DFT results

formula; space group; case; method; remark; result; experiment
tetragonal NiPd2Ta; P4/mmm; -; r²SCAN; -; "DOS near E_F (about ±0.2 eV) 1.167 states/eV per atom; mean magnitude of the group velocity on the Fermi surface 2.152 10⁵ m/s; near-E_F spin polarization 49.17 %; maximum atom-resolved spin moment 0.349 Bohr magnetons"; -
cubic ZnPtHfMg; F-43m; at 15 GPa; WC; -; "DOS near E_F (about ±0.2 eV) 0.399 states/eV per atom; mean magnitude of the group velocity on the Fermi surface 4.137 10⁵ m/s"; -
TaCu3; Pm-3m; on the lattice of VCu3; GGA-PBEsol; -; "DOS near E_F (about ±0.2 eV) 1.416 states/eV per atom; mean magnitude of the group velocity on the Fermi surface 2.472 10⁵ m/s"; -
rhombohedral AgNi4; R-3m; -; GGA-PBEsol; -; "DOS near E_F (about ±0.2 eV) 1.478 states/eV per atom; near-E_F spin polarization -75.20 %; shear modulus (VRH average) 76.79 GPa; Young's modulus (Voigt–Reuss–Hill average) 203.5 GPa; C11 330.7 GPa; C12 147.9 GPa"; -
cubic CoMoVTi; F-43m; -; optB88-vdW; -; "DOS near E_F (about ±0.2 eV) 0.728 states/eV per atom; mean magnitude of the group velocity on the Fermi surface 2.397 10⁵ m/s"; -
orthorhombic SnHgSe; Cmme; -; HSE; -; DOS near E_F (about ±0.2 eV) 0.083 states/eV per atom; -
orthorhombic NbHfCo4Si4; Cmmm; +2.4% uniaxial strain along [100]; r²SCAN; -; "DOS near E_F (about ±0.2 eV) 0.450 states/eV per atom; E_strain 7.589 meV atom⁻¹; applied uniaxial stress (σ > 0 for tension) 7.602 GPa"; -
cubic InCoMn2; F-43m; -; r²SCAN; not the ground state; "DOS near E_F (about ±0.2 eV) 0.792 states/eV per atom; mean magnitude of the group velocity on the Fermi surface 3.140 10⁵ m/s; near-E_F spin polarization -50.61 %; maximum atom-resolved spin moment 3.809 Bohr magnetons"; -
TiPtS2Te2; P3m1; on the lattice of SnPtS2Te2; MVS; -; DOS near E_F (about ±0.2 eV) 0.533 states/eV per atom; -
orthorhombic Y3ZnN; Pmmm; on the lattice of MgY3N; optPBE-vdW; -; DOS near E_F (about ±0.2 eV) 0.791 states/eV per atom; -
tetragonal Al2ZnCr; I-4m2; -; optPBE-vdW; -; "DOS near E_F (about ±0.2 eV) 0.263 states/eV per atom; mean magnitude of the group velocity on the Fermi surface 1.640 10⁵ m/s"; -
cubic AlNiFeTi; F-43m; -; PBEsol+SOC; -; "DOS near E_F (about ±0.2 eV) 0.788 states/eV per atom; maximum atom-resolved spin moment 0.347 Bohr magnetons; magnitude of the largest atomic orbital magnetic moment 0.007 Bohr magnetons"; -
Zr5Co; P4/mmm; +1.5% shear strain between [100] and [001]; HSE; -; "DOS near E_F (about ±0.2 eV) 0.789 states/eV per atom; E_strain 0.713 meV atom⁻¹; σ_shear 0.762 GPa"; -
TaNbAg3; Cmcm; -; r²SCAN; doubtful; DOS near E_F (about ±0.2 eV) 0.804 states/eV per atom; -
cubic GaCuRhIr; F-43m; -; MS2; -; "DOS near E_F (about ±0.2 eV) 0.911 states/eV per atom; mean magnitude of the group velocity on the Fermi surface 3.854 10⁵ m/s"; -
hexagonal HfTa2B6; P6/mmm; -; LDA (VWN); -; DOS near E_F (about ±0.2 eV) 0.257 states/eV per atom; -
trigonal InB2P2Sb; P3m1; -; revTPSS; -; DOS near E_F (about ±0.2 eV) 0.179 states/eV per atom; -
orthorhombic PtIrSm; Imma; on the lattice of LaIrPt; r²SCAN; doubtful: the cell isn't fully relaxed; "DOS near E_F (about ±0.2 eV) 1.716 states/eV per atom; near-E_F spin polarization 77.26 %; maximum atom-resolved spin moment 5.565 Bohr magnetons"; -
cubic AlCuNiMo; F-43m; -; LDA; -; "DOS near E_F (about ±0.2 eV) 1.314 states/eV per atom; mean magnitude of the group velocity on the Fermi surface 2.121 10⁵ m/s; maximum atom-resolved spin moment 0.000 Bohr magnetons"; -
BiInSb2Se6; Imm2; -; HISS; doubtful: this method may have relaxed the cell to another structure than the given one; DOS near E_F (about ±0.2 eV) 0.265 states/eV per atom; -
TiRh2Li; P4/mmm; on the lattice of TiRh2Zn; HSEsol; -; "DOS near E_F (about ±0.2 eV) 0.334 states/eV per atom; mean magnitude of the group velocity on the Fermi surface 6.928 10⁵ m/s"; -
monoclinic Pd3TeS3Se2; Cm; -; OFR2; doubtful: the average over energy may be far from the value at the Fermi level itself, and can even change the other way; DOS near E_F (about ±0.2 eV) 0.392 states/eV per atom; -
orthorhombic ordered Ta0.25Nb0.75Mo; Pmmm; -; GGA-PBEsol; -; DOS near E_F (about ±0.2 eV) 0.593 states/eV per atom; -
MAX-phase GaTi2N; -; -; PBEsol+SOC; -; DOS near E_F (about ±0.2 eV) 0.418 states/eV per atom; -
tetragonal Al2ZnTa; P4/mmm; -; r²SCAN+rVV10; -; "DOS near E_F (about ±0.2 eV) 0.378 states/eV per atom; mean magnitude of the group velocity on the Fermi surface 6.876 10⁵ m/s"; -
hexagonal AlAuNb4C2; P-6m2; -; r²SCAN; -; DOS near E_F (about ±0.2 eV) 0.364 states/eV per atom; -
gupeiite (Fe3Si); -; -2.4% uniaxial strain along [110]; r²SCAN+rVV10; -; "DOS near E_F (about ±0.2 eV) 0.723 states/eV per atom; mean magnitude of the group velocity on the Fermi surface 4.010 10⁵ m/s; near-E_F spin polarization -42.91 %; maximum atom-resolved spin moment 2.654 Bohr magnetons; E_strain 1.601 meV atom⁻¹; applied uniaxial stress (σ > 0 for tension) -1.307 GPa"; unstrained Fe3Si (DO3 ordered, Fm-3m): ordered moment 1.35 μB (for Fe, polarized neutron diffraction)
tetragonal La2CaSiN; P4/mmm; -; r²SCAN; -; DOS near E_F (about ±0.2 eV) 0.420 states/eV per atom; -
La2PtSe; R-3m; -; LDA; -; "DOS near E_F (about ±0.2 eV) 0.615 states/eV per atom; mean magnitude of the group velocity on the Fermi surface 2.968 10⁵ m/s"; -
monoclinic Mo5Sc; C2/m; at 12 GPa; HSE; -; DOS near E_F (about ±0.2 eV) 0.521 states/eV per atom; -
tetragonal CuHg4; I4/mmm; -; r²SCAN; -; DOS near E_F (about ±0.2 eV) 0.331 states/eV per atom; -
hexagonal Cu2Co; P-62m; on the lattice of CoAl2; mTASK; -; "DOS near E_F (about ±0.2 eV) 0.814 states/eV per atom; near-E_F spin polarization -64.68 %; maximum atom-resolved spin moment 2.195 Bohr magnetons"; -